When BeTiCTe [I212121] is calculated with PET-MAD-S 1.6 (machine-learned potential) (remark: doubtful: it relaxed to a cell whose proportions differ from the given one's by over 8%), the bulk modulus B is 76 GPa.
When tetragonal BeTe3 [P-421m, tetragonal] is calculated with PBEsol, the V/N is 29.1 A^3/atom.
When a free-standing 2D crystal of WMoS2Te2 (under an in-plane biaxial strain of +4%) is calculated with PBE, the mean nearest-neighbor separation is 2.553 Å, the thickness excluding van der Waals radii is 3.729 Å, the minimum first-shell distance around W is 2.392 Å and the maximum distance from W to its first-shell neighbors is 2.923 Å.
When cubic Ca3PBi [Pm-3m, cubic] is calculated with PBEsol (remark: without LO-TO splitting), the highest Γ-point phonon frequency is 361 1/cm.
When rhombohedral ZnGaAlO4 [R3m, rhombohedral] (+1.12% shear deformation between [11-20] and [1-100]) is calculated with LDA, the strain-induced change in total energy is 0.189 meV/atom and the shear stress τ is 0.533 GPa.
We ran PBE on Nb2TiVO8 [Cm] (-0.75% uniaxial strain along [001]) and found that its magnetic moment is 0.19 μB per atom.
We ran PBE+D3(BJ) on Sb4S4BrI3 [Pm] (-0.5% uniaxial strain along [001]) and found that its length of lattice vector a is 8.397 Å, its b is 4.031 Å, its unit cell dimension c is 9.967 Å, its volumetric mass density is 5.296 g/cm³, its mean nearest-neighbor separation is 2.696 Å and its minimum first-shell distance around S is 2.504 Å.
When hexagonal WMoO4 [P-6m2, hexagonal] is calculated with LDA, the electron effective mass m* is 0.64 m_e.
When hexagonal TaSi2 is calculated with r²SCAN, the elastic tensor component C33 is 494.0 GPa, the elastic tensor component C44 is 149.5 GPa, the Poisson's ratio (Voigt–Reuss–Hill average) is 0.184, the isotropic aggregate VP is 6.673 km s⁻¹, the shear sound speed (polycrystalline) is 4.151 km s⁻¹ and the Debye temperature ΘD from the average sound velocity is 559.8 K. Measurements on it find a C33 of 476.7 GPa (at room temperature, by resonant ultrasound spectroscopy), a C44 of 143.7 GPa (resonant ultrasound spectroscopy), a Poisson's ratio of 0.19 (295 K, resonant ultrasound) and a Debye temperature of 552 K (from elastic constants by resonant ultrasound spectroscopy).
When Cd7S2Se5 [Immm] (Immm order with 43% unlike pairs) is calculated with PET-MAD-S 1.6 (machine-learned potential), the total energy with respect to the Immm configuration with 48% unlike-atom pairs is 1.040 meV/atom.
When LaCrGe3 [P63/mmc] is calculated with PBEsol, the magnetic moment is 0.24 μB per atom. In the lab, it shows a saturation moment per atom of 0.25 μB (hexagonal).
When CoAgAl2 [P4/mmm] (spins ferromagnetic) is calculated with LDA, the density of states within about 0.4 eV of the Fermi energy is 0.434 states/eV per atom, the near-EF spin polarization is -0.21 % and the maximum site-projected spin moment is 0.372 μ_B.